Computed values

When RuAuNi$_{4}$Si$_{6}$ in Pmm2, no. 25 is calculated with PBEsol, the θ$_{D}$ from elastic constants is 459.5 K.
We ran PBEsol on ScInGa$_{2}$O$_{6}$ in Imm2, no. 44 and found that its θ$_{D}$ from elastic constants is 544.1 K.
We ran PBEsol on TiNiGe in P$\bar{6}$m2, no. 187 (on the lattice of TiIrGe) and found that its θ$_{D}$ from elastic constants is 407.0 K.
We ran MACE-MPA-0 (machine-learned potential) on Fe$_{3}$Ru$_{5}$ in P2/m, no. 10 and found that its θ$_{D}$ from elastic constants is 474.9 K.
When Ba$_{4}$SbAsBr$_{2}$ in I$\bar{4}$m2, no. 119 is calculated with r²SCAN, the θ$_{D}$ from elastic constants is 176.8 K.
We ran AM05 on RbTl$_{3}$I$_{4}$ in Cmmm, no. 65 and found that its θ$_{D}$ from elastic constants is 96.35 K.
We ran PBEsol on HfPo in P63/mmc and found that its θ$_{D}$ from elastic constants is 238.8 K.
When MgScNO in Pbcm, no. 57 is calculated with PBEsol, the θ$_{D}$ from elastic constants is 639.6 K.
When HfPb in Cmcm, no. 63 is calculated with PET-OMat-S (machine-learned potential), the θ$_{D}$ from elastic constants is 164.9 K.
We ran PBEsol on Mg$_{2}$InVO$_{6}$ in R3, no. 146 and found that its θ$_{D}$ from elastic constants is 563.6 K.
We ran r²SCAN on Cu$_{4}$InSn$_{2}$Sb in Pmm2, no. 25 and found that its θ$_{D}$ from elastic constants is 250.2 K.
When Ti$_{2}$CoSb in P2$_{1}$/m, no. 11 is calculated with PBEsol, the θ$_{D}$ from elastic constants is 368.7 K.
We ran PBEsol on Ba$_{2}$UAu$_{2}$S$_{5}$ in C2/m, no. 12 and found that its θ$_{D}$ from elastic constants is 180.9 K.
We ran HSE06 on orthorhombic perovskite MgTiO3 in Pnma and found that its θ$_{D}$ from elastic constants is 839.1 K. In the lab, MgTiO3 (R-3) shows a Debye temperature of 687 K (from elastic constants, from the density and sound velocities measured by Liebermann).
When Ca$_{2}$Cu$_{2}$Zn in Immm, no. 71 is calculated with PBEsol, the θ$_{D}$ from elastic constants is 254.2 K.
When MgZrN2 in I41/amd is calculated with BEEF-vdW, the θ$_{D}$ from elastic constants is 734.6 K.
When Pt4CuAl3 in P2/m (on the lattice of Ag4CuAl3) is calculated with PBEsol, the θ$_{D}$ from elastic constants is 254.3 K.
We ran r²SCAN on Ga$_{5}$C$_{3}$N in P6$_{3}$mc, no. 186 and found that its θ$_{D}$ from elastic constants is 596.2 K.
We ran r²SCAN on CaC$_{2}$-II and found that its θ$_{D}$ from elastic constants is 382.0 K.
When Hf3WCo2Ge3 in Amm2 is calculated with PBEsol, the θ$_{D}$ from elastic constants is 366.4 K.
When Au$_{3}$NbSeTe$_{3}$ in R3m, no. 160 is calculated with r²SCAN, the θ$_{D}$ from elastic constants is 159.0 K.
When Nb4Ni3Rh in Pmmm is calculated with PBEsol, the θ$_{D}$ from elastic constants is 359.8 K.
We ran r²SCAN on Pt3Cu2Al in Cmmm and found that its θ$_{D}$ from elastic constants is 303.2 K.
We ran SevenNet-l3i5 (machine-learned potential) on ScMnGe in P4/nmm, no. 129 and found that its θ$_{D}$ from elastic constants is 311.2 K.